First-principles data

According to r2SCAN, a neutral O vacancy in Sc3InO2 (Pmmn) has a change in total cell magnetization due to one vacancy of 0.00 Bohr magnetons.
At the r2SCAN+rVV10 level, orthorhombic Li2TaO3 (Immm) shows a bulk modulus B0 of 161 GPa.
According to r2SCAN, tetragonal In2BiP (I-42d) has a mean atomic volume of 31 Å³ per atom.
According to r2SCAN, cubic Ta53Sn (Pm-3m) (without spin polarization) has a mean atomic volume of 18 Å³ per atom.
At the the study of doping limits (r2SCAN, against HSE06's band edges) level, Ag3Sn2Si3P6 (I-43m) shows a depth of the n-type pinning level below the bottom of the conduction band of 0.16 eV.
According to r2SCAN, the (102) face of tetragonal FeRh2Cd (P4/mmm) has an E_surf of 1.8 J/m2.
According to r2SCAN+rVV10, orthorhombic Ca2CuGa (Pmc21) has a formation energy from the elements of -0.3 eV atom⁻¹.
According to HSE06, LiCaAs (Pnma) has a theoretical bandgap energy of 1.8 eV.
At the r2SCAN level, hexagonal CsMo3S3 (P63/m) shows a mean atomic volume of 24 Å³ per atom.
According to r2SCAN, Co2Al5 (P63/mmc) has a net spin moment of 0.0 μB per atom.
At the r2SCAN level, rhombohedral Ba2CaC6O6N6 (R-3) shows a theoretical density of 3.63 g/cm^3, an E_hull (compound itself excluded from the hull) of -16 meV/atom and a cohesive energy per atom of 6.03 eV atom⁻¹.
At the HSE06 with spin-orbit coupling level, tetragonal Ag2ZnGeTe4 (I-4) shows a HSE06+SOC band gap of 0.67 eV and an E_inv (HSE06, negative for inverted bands) of 0.68 eV.
At the RPBE level, the (101) face of orthorhombic HoRhSb (Pnma) shows a RPBE E_ads(N2, molecular) of -0.28 eV.
According to r2SCAN+rVV10, monoclinic Bi3AlS6 (P21/m) has an acceptor ionisation energy in the hydrogen-like model of 32.7 meV, an effective acceptor Bohr radius aA of 8.3 Å, a shallow-donor binding energy in the hydrogenic effective-mass approximation of 9.2 meV, a hydrogenic donor radius of 28.5 Å and a static relative permittivity εr screening a point charge of 28.2.
At the r2SCAN+rVV10 level, the (001) surface of Sn16(AsF3)(BF4)7F25 (Cm) shows an E_surf of 0.2 J/m2.
According to PBEsol-1/2, Zn3WN4 (Pmn21) has a bandgap calculated with the PBEsol-1/2 method of 3.94 eV. When it is measured, the band gap is 4.0 eV (powder, diffuse reflectance).
At the r2SCAN level, orthorhombic Y4MgS2 (Cmcm) shows a degree of elongation of the equilibrium particle shape of 1.12, a flatness of the crystal's equilibrium form of 1.065, an area fraction of the dominant facet family in the Wulff shape of 51 %, an average surface energy γ_avg of the Wulff particle of 0.92 J/m2, a ΔEf (5 nm particle) of -1.118 eV atom⁻¹ and a particle sphericity from the Wulff construction of 0.90.
According to r2SCAN, a dilute Mo solute in Fe3Co4Ge2 (P-3m1) has a Mo solution enthalpy of 0.62 eV, a molybdenum solution energy E_sol at saturation of 0.99 eV and a Mo solute misfit volume ΔV of 5.5 Å³.
At the r2SCAN level, triclinic MnTaO4 (P-1) shows a shear modulus μ of 82 GPa and an E-modulus of 212 GPa.
At the r2SCAN level, B2 PdAl (Pm-3m) shows a bulk modulus B0 of 172 GPa.
At the r2SCAN+rVV10 level, the (0001) face of hcp Tm (P63/mmc) shows a WF of 3.5 eV. Measurements on Tm (hcp, P63/mmc) find a work function of 3.12 eV (thermionic).
According to r2SCAN, ZnAl2O4 spinel (Fd-3m) has a net spin moment of 0.0 μB per atom.
According to r2SCAN+rVV10, Ag2Cd3Cl8 (R-3m) has a formation energy from the elements of -1.2 eV atom⁻¹.
At the r2SCAN level, orthorhombic W2Si (Fddd) shows a mean atomic volume of 14 Å³ per atom.
At the r2SCAN level, monoclinic Bi6O5F8 (P21/c) shows a theoretical density of 8.77 g/cm^3, an E_hull (compound itself excluded from the hull) of 34 meV/atom and a cohesive energy per atom of 3.90 eV atom⁻¹.
At the r2SCAN level, the (11-21) face of hexagonal Hf3Cu4Ge2 (P-62m) shows a ΔE_F* (r2SCAN) of -2.601 eV.
At the RPBE level, tetragonal LaPt2Zn4 (P42/mnm) shows a RPBE adsorption energy of H of -0.16 eV.
According to r2SCAN, a neutral Co vacancy in Sc4CoPt3 (Pmmm) has a change in total cell magnetization due to one vacancy of 2.06 Bohr magnetons.
At the r2SCAN level, tetragonal Ag4VO4 (I-4) shows a theoretical density of 6.83 g/cm^3, an E_hull (compound itself excluded from the hull) of 40 meV/atom, a cohesive energy per atom of 4.13 eV atom⁻¹ and a DOS at the Fermi level of 0.14 per eV per atom.
At the r2SCAN level, the (100) face of monoclinic Cu16Al15SbSe16S16 (C2) (remark: perhaps lowered by a distortion) shows an E_surf of 1.1 J/m2.
According to r2SCAN+rVV10, orthorhombic LaTiO3 has a theoretical density of 6.33 g/cm^3, an E_hull (compound itself excluded from the hull) of -26 meV/atom, a cohesive energy per atom of 7.13 eV atom⁻¹ and a DOS at the Fermi level of 0.13 per eV per atom.
At the r2SCAN+U level, LuFeO3 orthoferrite shows a mean atomic volume of 11 Å³ per atom. When it is measured, the volume is 10.94 Å³/atom (diffraction).